DFT-PBE gives RuCuAl2 (space group P4/mmm) a formation energy per atom of -0.51 eV atom⁻¹. optB86b-vdW gives NbVO4 (space group Cmmm) (remark: not the ground state) a magnetic moment per atom of 0.00 μ_B/atom. GFN1-xTB (tight binding) predicts that SnSi2Ge3 (space group P3m1) has a GH of 30.46 GPa, an isotropic Young's modulus in the Voigt–Reuss–Hill (VRH) scheme of 79.70 GPa, a single-crystal elastic constant C11 of 112.6 GPa, a single-crystal elastic constant C12 of 48.23 GPa, a single-crystal elastic constant C13 of 43.55 GPa and a single-crystal elastic constant C33 of 127.9 GPa. PET-OMat-S (machine-learned potential) gives Ba3MgNb2O9 (space group P-3m1) (at 7.5 GPa) an average volume per atom of 13.5 Å³/atom. In experiments on Ba3MgNb2O9 (P-3m1) at ambient pressure, the volume is 13.64 Å³/atom (diffraction). DFT (LDA) gives Al4PAs3 (space group Pmm2) a formation energy per atom of -0.50 eV atom⁻¹. rev-vdW-DF2 predicts that Sc2Ge2S5 (space group P-3m1) has a reciprocal of the direction-averaged inverse hole effective mass of 0.559 m₀. DFT-PBEsol predicts that Au8O3S (space group P-42m) (ε_biax = +1.6% in the (001) plane, all other strains zero) has an avg. NN distance rNN of 2.079 angstrom, a shortest bond length from S to its first coordination sphere of 2.245 angstrom and a maximum first-shell S–neighbour separation r_max of 2.245 angstrom. EAM (force field) gives Pt2CuAl2 (space group P3m1) an average volume per atom of 15.5 Å³/atom.